CuVO₂ in R3̄m, temperature: 300 / Boltzmann equation in PET-OMat, on a structure that the potential relaxed and DFT didn't / off-diagonal fraction κOD/κL at 300 K (phonon Boltzmann transport, MLFF) 1.15 % / four-phonon scattering rate normalized to the total rate for heat-carrying phonons at 300 K (BTE with MLP force constants) 18.7 % / phonon MFP at 50% of cumulative κL at 300 K from the Boltzmann transport equation with an MLIP 17.9 nm / a-axis lattice thermal conductivity at 300 K (BTE, machine-learned potential) 13.01 W/mK / b-axis lattice thermal conductivity at 300 K (machine-learned interatomic potential, phonon BTE) 13.01 W/mK / lattice thermal conductivity along [001] at 300 K obtained by solving the BTE with MLIP force constants 23.55 W/mK
SnGeSi4 in R-3m, temperature: 300 / Boltzmann equation in PET-MAD, on a structure that the potential relaxed and DFT didn't / off-diagonal fraction κOD/κL at 300 K (phonon Boltzmann transport, MLFF) 0.57 % / four-phonon scattering rate normalized to the total rate for heat-carrying phonons at 300 K (BTE with MLP force constants) 10.7 % / phonon MFP at 50% of cumulative κL at 300 K from the Boltzmann transport equation with an MLIP 94.6 nm / a-axis lattice thermal conductivity at 300 K (BTE, machine-learned potential) 40.07 W/mK / b-axis lattice thermal conductivity at 300 K (machine-learned interatomic potential, phonon BTE) 40.07 W/mK / lattice thermal conductivity along [001] at 300 K obtained by solving the BTE with MLIP force constants 13.53 W/mK
Ag₂ZnGeSe₄ in I4̄, temperature: 300 / Boltzmann equation in PET-MAD, on a structure that the potential relaxed and DFT didn't / off-diagonal fraction κOD/κL at 300 K (phonon Boltzmann transport, MLFF) 22.12 % / four-phonon scattering rate normalized to the total rate for heat-carrying phonons at 300 K (BTE with MLP force constants) 30.2 % / phonon MFP at 50% of cumulative κL at 300 K from the Boltzmann transport equation with an MLIP 5.8 nm / a-axis lattice thermal conductivity at 300 K (BTE, machine-learned potential) 0.63 W/mK / b-axis lattice thermal conductivity at 300 K (machine-learned interatomic potential, phonon BTE) 0.63 W/mK / lattice thermal conductivity along [001] at 300 K obtained by solving the BTE with MLIP force constants 0.52 W/mK
CaTe₂ in Pa3̄, temperature: 300 / Boltzmann equation in PET-MAD, on a structure that the potential relaxed and DFT didn't / off-diagonal fraction κOD/κL at 300 K (phonon Boltzmann transport, MLFF) 12.15 % / four-phonon scattering rate normalized to the total rate for heat-carrying phonons at 300 K (BTE with MLP force constants) 11.2 % / phonon MFP at 50% of cumulative κL at 300 K from the Boltzmann transport equation with an MLIP 6.5 nm / a-axis lattice thermal conductivity at 300 K (BTE, machine-learned potential) 0.87 W/mK / b-axis lattice thermal conductivity at 300 K (machine-learned interatomic potential, phonon BTE) 0.87 W/mK / lattice thermal conductivity along [001] at 300 K obtained by solving the BTE with MLIP force constants 0.87 W/mK
KHf₂Ni₂BiSb₂ in P3m1, temperature: 300 / Boltzmann equation in PET-MAD, on a structure that the potential relaxed and DFT didn't / off-diagonal fraction κOD/κL at 300 K (phonon Boltzmann transport, MLFF) 2.00 % / four-phonon scattering rate normalized to the total rate for heat-carrying phonons at 300 K (BTE with MLP force constants) 6.0 % / phonon MFP at 50% of cumulative κL at 300 K from the Boltzmann transport equation with an MLIP 27.9 nm / a-axis lattice thermal conductivity at 300 K (BTE, machine-learned potential) 4.74 W/mK / b-axis lattice thermal conductivity at 300 K (machine-learned interatomic potential, phonon BTE) 4.74 W/mK / lattice thermal conductivity along [001] at 300 K obtained by solving the BTE with MLIP force constants 0.81 W/mK
LiBe₂BO₄ in I4̄2m, temperature: 300 / Boltzmann equation in PET-MAD, on a structure that the potential relaxed and DFT didn't / off-diagonal fraction κOD/κL at 300 K (phonon Boltzmann transport, MLFF) 0.51 % / four-phonon scattering rate normalized to the total rate for heat-carrying phonons at 300 K (BTE with MLP force constants) 2.4 % / phonon MFP at 50% of cumulative κL at 300 K from the Boltzmann transport equation with an MLIP 92.8 nm / a-axis lattice thermal conductivity at 300 K (BTE, machine-learned potential) 90.36 W/mK / b-axis lattice thermal conductivity at 300 K (machine-learned interatomic potential, phonon BTE) 90.36 W/mK / lattice thermal conductivity along [001] at 300 K obtained by solving the BTE with MLIP force constants 92.05 W/mK
Rb₂SnTe₄ in Pnma, temperature: 300 / Boltzmann equation in PET-MAD, on a structure that the potential relaxed and DFT didn't / off-diagonal fraction κOD/κL at 300 K (phonon Boltzmann transport, MLFF) 42.00 % / four-phonon scattering rate normalized to the total rate for heat-carrying phonons at 300 K (BTE with MLP force constants) 15.0 % / phonon MFP at 50% of cumulative κL at 300 K from the Boltzmann transport equation with an MLIP 4.5 nm / a-axis lattice thermal conductivity at 300 K (BTE, machine-learned potential) 0.18 W/mK / b-axis lattice thermal conductivity at 300 K (machine-learned interatomic potential, phonon BTE) 0.30 W/mK / lattice thermal conductivity along [001] at 300 K obtained by solving the BTE with MLIP force constants 0.21 W/mK
KZnAl₂As₃ in P4₂/mmc, temperature: 300 / Boltzmann equation in PET-MAD, on a structure that the potential relaxed and DFT didn't / off-diagonal fraction κOD/κL at 300 K (phonon Boltzmann transport, MLFF) 5.55 % / four-phonon scattering rate normalized to the total rate for heat-carrying phonons at 300 K (BTE with MLP force constants) 9.3 % / phonon MFP at 50% of cumulative κL at 300 K from the Boltzmann transport equation with an MLIP 20.6 nm / a-axis lattice thermal conductivity at 300 K (BTE, machine-learned potential) 2.85 W/mK / b-axis lattice thermal conductivity at 300 K (machine-learned interatomic potential, phonon BTE) 2.85 W/mK / lattice thermal conductivity along [001] at 300 K obtained by solving the BTE with MLIP force constants 3.17 W/mK
AgCu₃NiTa₃O₁₂ in R3̄, temperature: 300 / Boltzmann equation in PET-OMat, on a structure that the potential relaxed and DFT didn't / off-diagonal fraction κOD/κL at 300 K (phonon Boltzmann transport, MLFF) 15.08 % / four-phonon scattering rate normalized to the total rate for heat-carrying phonons at 300 K (BTE with MLP force constants) 11.0 % / phonon MFP at 50% of cumulative κL at 300 K from the Boltzmann transport equation with an MLIP 9.0 nm / a-axis lattice thermal conductivity at 300 K (BTE, machine-learned potential) 3.85 W/mK / b-axis lattice thermal conductivity at 300 K (machine-learned interatomic potential, phonon BTE) 3.85 W/mK / lattice thermal conductivity along [001] at 300 K obtained by solving the BTE with MLIP force constants 4.22 W/mK
Mg₂Pt₃O₈ in R3̄m, temperature: 300 / Boltzmann equation in PET-MAD, on a structure that the potential relaxed and DFT didn't / off-diagonal fraction κOD/κL at 300 K (phonon Boltzmann transport, MLFF) 1.94 % / four-phonon scattering rate normalized to the total rate for heat-carrying phonons at 300 K (BTE with MLP force constants) 4.0 % / phonon MFP at 50% of cumulative κL at 300 K from the Boltzmann transport equation with an MLIP 58.2 nm / a-axis lattice thermal conductivity at 300 K (BTE, machine-learned potential) 22.22 W/mK / b-axis lattice thermal conductivity at 300 K (machine-learned interatomic potential, phonon BTE) 22.22 W/mK / lattice thermal conductivity along [001] at 300 K obtained by solving the BTE with MLIP force constants 9.86 W/mK
PdO in P42/mmc, temperature: 300 / Boltzmann equation in PET-MAD, on a structure that the potential relaxed and DFT didn't / off-diagonal fraction κOD/κL at 300 K (phonon Boltzmann transport, MLFF) 0.16 % / four-phonon scattering rate normalized to the total rate for heat-carrying phonons at 300 K (BTE with MLP force constants) 8.6 % / phonon MFP at 50% of cumulative κL at 300 K from the Boltzmann transport equation with an MLIP 115.4 nm / a-axis lattice thermal conductivity at 300 K (BTE, machine-learned potential) 70.49 W/mK / b-axis lattice thermal conductivity at 300 K (machine-learned interatomic potential, phonon BTE) 70.49 W/mK / lattice thermal conductivity along [001] at 300 K obtained by solving the BTE with MLIP force constants 79.65 W/mK
Cs4Ga4Sn12Ge7 in P-43n, temperature: 300 / Boltzmann equation in PET-MAD, on a structure that the potential relaxed and DFT didn't / off-diagonal fraction κOD/κL at 300 K (phonon Boltzmann transport, MLFF) 22.18 % / four-phonon scattering rate normalized to the total rate for heat-carrying phonons at 300 K (BTE with MLP force constants) 11.7 % / phonon MFP at 50% of cumulative κL at 300 K from the Boltzmann transport equation with an MLIP 50.6 nm / a-axis lattice thermal conductivity at 300 K (BTE, machine-learned potential) 0.92 W/mK / b-axis lattice thermal conductivity at 300 K (machine-learned interatomic potential, phonon BTE) 0.92 W/mK / lattice thermal conductivity along [001] at 300 K obtained by solving the BTE with MLIP force constants 0.92 W/mK
ZnMoN₂ in P6₃/mmc, temperature: 300 / Boltzmann equation in PET-MAD, on a structure that the potential relaxed and DFT didn't / off-diagonal fraction κOD/κL at 300 K (phonon Boltzmann transport, MLFF) 0.88 % / four-phonon scattering rate normalized to the total rate for heat-carrying phonons at 300 K (BTE with MLP force constants) 15.7 % / phonon MFP at 50% of cumulative κL at 300 K from the Boltzmann transport equation with an MLIP 21.3 nm / a-axis lattice thermal conductivity at 300 K (BTE, machine-learned potential) 27.34 W/mK / b-axis lattice thermal conductivity at 300 K (machine-learned interatomic potential, phonon BTE) 27.34 W/mK / lattice thermal conductivity along [001] at 300 K obtained by solving the BTE with MLIP force constants 8.59 W/mK
Ni₂GeO₄ in Fd3̄m, temperature: 300 / Boltzmann equation in PET-OMat, on a structure that the potential relaxed and DFT didn't / off-diagonal fraction κOD/κL at 300 K (phonon Boltzmann transport, MLFF) 1.79 % / four-phonon scattering rate normalized to the total rate for heat-carrying phonons at 300 K (BTE with MLP force constants) 3.4 % / phonon MFP at 50% of cumulative κL at 300 K from the Boltzmann transport equation with an MLIP 112.3 nm / a-axis lattice thermal conductivity at 300 K (BTE, machine-learned potential) 28.53 W/mK / b-axis lattice thermal conductivity at 300 K (machine-learned interatomic potential, phonon BTE) 28.53 W/mK / lattice thermal conductivity along [001] at 300 K obtained by solving the BTE with MLIP force constants 28.53 W/mK
Ag₂BeSnTe₄ in I4̄, temperature: 300 / Boltzmann equation in PET-MAD, on a structure that the potential relaxed and DFT didn't / off-diagonal fraction κOD/κL at 300 K (phonon Boltzmann transport, MLFF) 2.43 % / four-phonon scattering rate normalized to the total rate for heat-carrying phonons at 300 K (BTE with MLP force constants) 17.7 % / phonon MFP at 50% of cumulative κL at 300 K from the Boltzmann transport equation with an MLIP 134.8 nm / a-axis lattice thermal conductivity at 300 K (BTE, machine-learned potential) 2.81 W/mK / b-axis lattice thermal conductivity at 300 K (machine-learned interatomic potential, phonon BTE) 2.81 W/mK / lattice thermal conductivity along [001] at 300 K obtained by solving the BTE with MLIP force constants 2.69 W/mK
Ba₃CaCe₄P₈ in R3̄m, temperature: 300 / Boltzmann equation in PET-OMat, on a structure that the potential relaxed and DFT didn't / off-diagonal fraction κOD/κL at 300 K (phonon Boltzmann transport, MLFF) 5.44 % / four-phonon scattering rate normalized to the total rate for heat-carrying phonons at 300 K (BTE with MLP force constants) 6.9 % / phonon MFP at 50% of cumulative κL at 300 K from the Boltzmann transport equation with an MLIP 42.6 nm / a-axis lattice thermal conductivity at 300 K (BTE, machine-learned potential) 3.25 W/mK / b-axis lattice thermal conductivity at 300 K (machine-learned interatomic potential, phonon BTE) 3.25 W/mK / lattice thermal conductivity along [001] at 300 K obtained by solving the BTE with MLIP force constants 4.17 W/mK
Ba₂CaSb₂ in I4̄2d, temperature: 300 / Boltzmann equation in PET-MAD, on a structure that the potential relaxed and DFT didn't / off-diagonal fraction κOD/κL at 300 K (phonon Boltzmann transport, MLFF) 42.52 % / four-phonon scattering rate normalized to the total rate for heat-carrying phonons at 300 K (BTE with MLP force constants) 7.0 % / phonon MFP at 50% of cumulative κL at 300 K from the Boltzmann transport equation with an MLIP 12.5 nm / a-axis lattice thermal conductivity at 300 K (BTE, machine-learned potential) 0.47 W/mK / b-axis lattice thermal conductivity at 300 K (machine-learned interatomic potential, phonon BTE) 0.47 W/mK / lattice thermal conductivity along [001] at 300 K obtained by solving the BTE with MLIP force constants 0.36 W/mK
BaHgS₂ in Pnma, temperature: 300 / Boltzmann equation in PET-OMat, on a structure that the potential relaxed and DFT didn't / off-diagonal fraction κOD/κL at 300 K (phonon Boltzmann transport, MLFF) 15.19 % / four-phonon scattering rate normalized to the total rate for heat-carrying phonons at 300 K (BTE with MLP force constants) 17.1 % / phonon MFP at 50% of cumulative κL at 300 K from the Boltzmann transport equation with an MLIP 4.1 nm / a-axis lattice thermal conductivity at 300 K (BTE, machine-learned potential) 0.52 W/mK / b-axis lattice thermal conductivity at 300 K (machine-learned interatomic potential, phonon BTE) 1.29 W/mK / lattice thermal conductivity along [001] at 300 K obtained by solving the BTE with MLIP force constants 0.46 W/mK
ZrTiRu₄Sn₂ in P4/mmm, temperature: 300 / Boltzmann equation in PET-MAD, on a structure that the potential relaxed and DFT didn't / off-diagonal fraction κOD/κL at 300 K (phonon Boltzmann transport, MLFF) 1.00 % / four-phonon scattering rate normalized to the total rate for heat-carrying phonons at 300 K (BTE with MLP force constants) 5.0 % / phonon MFP at 50% of cumulative κL at 300 K from the Boltzmann transport equation with an MLIP 42.3 nm / a-axis lattice thermal conductivity at 300 K (BTE, machine-learned potential) 21.02 W/mK / b-axis lattice thermal conductivity at 300 K (machine-learned interatomic potential, phonon BTE) 21.02 W/mK / lattice thermal conductivity along [001] at 300 K obtained by solving the BTE with MLIP force constants 19.99 W/mK
Na₂Cd₂Te₃ in C2/c, temperature: 300 / Boltzmann equation in PET-MAD, on a structure that the potential relaxed and DFT didn't / off-diagonal fraction κOD/κL at 300 K (phonon Boltzmann transport, MLFF) 36.00 % / four-phonon scattering rate normalized to the total rate for heat-carrying phonons at 300 K (BTE with MLP force constants) 25.0 % / phonon MFP at 50% of cumulative κL at 300 K from the Boltzmann transport equation with an MLIP 15.0 nm / a-axis lattice thermal conductivity at 300 K (BTE, machine-learned potential) 0.37 W/mK / b-axis lattice thermal conductivity at 300 K (machine-learned interatomic potential, phonon BTE) 0.53 W/mK / lattice thermal conductivity along [001] at 300 K obtained by solving the BTE with MLIP force constants 0.46 W/mK
Ca2YMg2ON3 in R3m, temperature: 300, grain: 20 / Boltzmann equation in PET-MAD, on a structure that the potential relaxed and DFT didn't / off-diagonal fraction κOD/κL at 300 K (phonon Boltzmann transport, MLFF) 6.02 % / four-phonon scattering rate normalized to the total rate for heat-carrying phonons at 300 K (BTE with MLP force constants) 8.1 % / phonon MFP at 50% of cumulative κL at 300 K from the Boltzmann transport equation with an MLIP 12.9 nm / a-axis lattice thermal conductivity at 300 K (BTE, machine-learned potential) 9.30 W/mK / b-axis lattice thermal conductivity at 300 K (machine-learned interatomic potential, phonon BTE) 9.30 W/mK / lattice thermal conductivity along [001] at 300 K obtained by solving the BTE with MLIP force constants 4.34 W/mK
GeW₂₄O₅₀ in P3, temperature: 300, grain: 50 / Boltzmann equation in PET-MAD, on a structure that the potential relaxed and DFT didn't / off-diagonal fraction κOD/κL at 300 K (phonon Boltzmann transport, MLFF) 3.72 % / four-phonon scattering rate normalized to the total rate for heat-carrying phonons at 300 K (BTE with MLP force constants) 1.2 % / phonon MFP at 50% of cumulative κL at 300 K from the Boltzmann transport equation with an MLIP 177.0 nm / a-axis lattice thermal conductivity at 300 K (BTE, machine-learned potential) 12.55 W/mK / b-axis lattice thermal conductivity at 300 K (machine-learned interatomic potential, phonon BTE) 12.55 W/mK / lattice thermal conductivity along [001] at 300 K obtained by solving the BTE with MLIP force constants 17.54 W/mK
IrSiAs in Pmn2₁, temperature: 300 / Boltzmann equation in PET-MAD, on a structure that the potential relaxed and DFT didn't / off-diagonal fraction κOD/κL at 300 K (phonon Boltzmann transport, MLFF) 0.09 % / four-phonon scattering rate normalized to the total rate for heat-carrying phonons at 300 K (BTE with MLP force constants) 3.6 % / phonon MFP at 50% of cumulative κL at 300 K from the Boltzmann transport equation with an MLIP 105.9 nm / a-axis lattice thermal conductivity at 300 K (BTE, machine-learned potential) 29.05 W/mK / b-axis lattice thermal conductivity at 300 K (machine-learned interatomic potential, phonon BTE) 25.07 W/mK / lattice thermal conductivity along [001] at 300 K obtained by solving the BTE with MLIP force constants 31.90 W/mK
CuCdAl3P2Se3 in Imm2, temperature: 300 / Boltzmann equation in PET-MAD, on a structure that the potential relaxed and DFT didn't / off-diagonal fraction κOD/κL at 300 K (phonon Boltzmann transport, MLFF) 4.31 % / four-phonon scattering rate normalized to the total rate for heat-carrying phonons at 300 K (BTE with MLP force constants) 17.5 % / phonon MFP at 50% of cumulative κL at 300 K from the Boltzmann transport equation with an MLIP 13.1 nm / a-axis lattice thermal conductivity at 300 K (BTE, machine-learned potential) 4.33 W/mK / b-axis lattice thermal conductivity at 300 K (machine-learned interatomic potential, phonon BTE) 4.39 W/mK / lattice thermal conductivity along [001] at 300 K obtained by solving the BTE with MLIP force constants 1.35 W/mK
BaCaHgSb₂ in Cmc2₁, temperature: 300 / Boltzmann equation in PET-MAD, on a structure that the potential relaxed and DFT didn't / off-diagonal fraction κOD/κL at 300 K (phonon Boltzmann transport, MLFF) 10.72 % / four-phonon scattering rate normalized to the total rate for heat-carrying phonons at 300 K (BTE with MLP force constants) 8.6 % / phonon MFP at 50% of cumulative κL at 300 K from the Boltzmann transport equation with an MLIP 17.9 nm / a-axis lattice thermal conductivity at 300 K (BTE, machine-learned potential) 0.96 W/mK / b-axis lattice thermal conductivity at 300 K (machine-learned interatomic potential, phonon BTE) 0.54 W/mK / lattice thermal conductivity along [001] at 300 K obtained by solving the BTE with MLIP force constants 0.76 W/mK
K₃NiH₄Br in P4/nmm, temperature: 300 / Boltzmann equation in PET-MAD, on a structure that the potential relaxed and DFT didn't / off-diagonal fraction κOD/κL at 300 K (phonon Boltzmann transport, MLFF) 16.00 % / four-phonon scattering rate normalized to the total rate for heat-carrying phonons at 300 K (BTE with MLP force constants) 16.0 % / phonon MFP at 50% of cumulative κL at 300 K from the Boltzmann transport equation with an MLIP 10.9 nm / a-axis lattice thermal conductivity at 300 K (BTE, machine-learned potential) 1.44 W/mK / b-axis lattice thermal conductivity at 300 K (machine-learned interatomic potential, phonon BTE) 1.44 W/mK / lattice thermal conductivity along [001] at 300 K obtained by solving the BTE with MLIP force constants 0.95 W/mK
YBO3 in C2/c, temperature: 300, grain: 20 / Boltzmann equation in PET-MAD, on a structure that the potential relaxed and DFT didn't / off-diagonal fraction κOD/κL at 300 K (phonon Boltzmann transport, MLFF) 6.72 % / four-phonon scattering rate normalized to the total rate for heat-carrying phonons at 300 K (BTE with MLP force constants) 3.5 % / phonon MFP at 50% of cumulative κL at 300 K from the Boltzmann transport equation with an MLIP 51.9 nm / a-axis lattice thermal conductivity at 300 K (BTE, machine-learned potential) 5.79 W/mK / b-axis lattice thermal conductivity at 300 K (machine-learned interatomic potential, phonon BTE) 6.08 W/mK / lattice thermal conductivity along [001] at 300 K obtained by solving the BTE with MLIP force constants 7.02 W/mK
GeO2 in P2/m, temperature: 300 / Boltzmann equation in PET-MAD, on a structure that the potential relaxed and DFT didn't / off-diagonal fraction κOD/κL at 300 K (phonon Boltzmann transport, MLFF) 2.88 % / four-phonon scattering rate normalized to the total rate for heat-carrying phonons at 300 K (BTE with MLP force constants) 2.3 % / phonon MFP at 50% of cumulative κL at 300 K from the Boltzmann transport equation with an MLIP 59.4 nm / a-axis lattice thermal conductivity at 300 K (BTE, machine-learned potential) 16.81 W/mK / b-axis lattice thermal conductivity at 300 K (machine-learned interatomic potential, phonon BTE) 43.78 W/mK / lattice thermal conductivity along [001] at 300 K obtained by solving the BTE with MLIP force constants 19.58 W/mK [observed: GeO2 (P42/mnm): thermal conductivity 52.9 W/(m K) (film, 1100 nm, along c, 300 K, time-domain thermoreflectance)]
Cu₃Co₂GaO₆ in R3̄c, temperature: 300 / Boltzmann equation in PET-MAD, on a structure that the potential relaxed and DFT didn't / off-diagonal fraction κOD/κL at 300 K (phonon Boltzmann transport, MLFF) 1.23 % / four-phonon scattering rate normalized to the total rate for heat-carrying phonons at 300 K (BTE with MLP force constants) 11.9 % / phonon MFP at 50% of cumulative κL at 300 K from the Boltzmann transport equation with an MLIP 319.0 nm / a-axis lattice thermal conductivity at 300 K (BTE, machine-learned potential) 34.10 W/mK / b-axis lattice thermal conductivity at 300 K (machine-learned interatomic potential, phonon BTE) 34.10 W/mK / lattice thermal conductivity along [001] at 300 K obtained by solving the BTE with MLIP force constants 41.75 W/mK
SnRuSe in Pmn2₁, temperature: 300 / Boltzmann equation in PET-MAD, on a structure that the potential relaxed and DFT didn't / off-diagonal fraction κOD/κL at 300 K (phonon Boltzmann transport, MLFF) 0.72 % / four-phonon scattering rate normalized to the total rate for heat-carrying phonons at 300 K (BTE with MLP force constants) 6.1 % / phonon MFP at 50% of cumulative κL at 300 K from the Boltzmann transport equation with an MLIP 46.9 nm / a-axis lattice thermal conductivity at 300 K (BTE, machine-learned potential) 11.86 W/mK / b-axis lattice thermal conductivity at 300 K (machine-learned interatomic potential, phonon BTE) 12.10 W/mK / lattice thermal conductivity along [001] at 300 K obtained by solving the BTE with MLIP force constants 11.00 W/mK
CsHg2AlTe4 in P3121, temperature: 300 / Boltzmann equation in PET-MAD, on a structure that the potential relaxed and DFT didn't / off-diagonal fraction κOD/κL at 300 K (phonon Boltzmann transport, MLFF) 46.00 % / four-phonon scattering rate normalized to the total rate for heat-carrying phonons at 300 K (BTE with MLP force constants) 21.0 % / phonon MFP at 50% of cumulative κL at 300 K from the Boltzmann transport equation with an MLIP 5.0 nm / a-axis lattice thermal conductivity at 300 K (BTE, machine-learned potential) 0.30 W/mK / b-axis lattice thermal conductivity at 300 K (machine-learned interatomic potential, phonon BTE) 0.30 W/mK / lattice thermal conductivity along [001] at 300 K obtained by solving the BTE with MLIP force constants 0.15 W/mK
PtSe₂ in Fd3̄m, temperature: 300 / Boltzmann equation in PET-MAD, on a structure that the potential relaxed and DFT didn't / off-diagonal fraction κOD/κL at 300 K (phonon Boltzmann transport, MLFF) 1.02 % / four-phonon scattering rate normalized to the total rate for heat-carrying phonons at 300 K (BTE with MLP force constants) 8.4 % / phonon MFP at 50% of cumulative κL at 300 K from the Boltzmann transport equation with an MLIP 208.7 nm / a-axis lattice thermal conductivity at 300 K (BTE, machine-learned potential) 15.52 W/mK / b-axis lattice thermal conductivity at 300 K (machine-learned interatomic potential, phonon BTE) 15.52 W/mK / lattice thermal conductivity along [001] at 300 K obtained by solving the BTE with MLIP force constants 15.52 W/mK [observed: PtSe2 (P-3m1): thermal conductivity 38.9 W/(m K) (in the basal plane, 42 nm thick flake, from Eg mode, optothermal Raman), thermal conductivity 4.6 W/(m K) (give or take 0.7, along c, at room temperature, by frequency-domain thermoreflectance, on a bulk crystal)]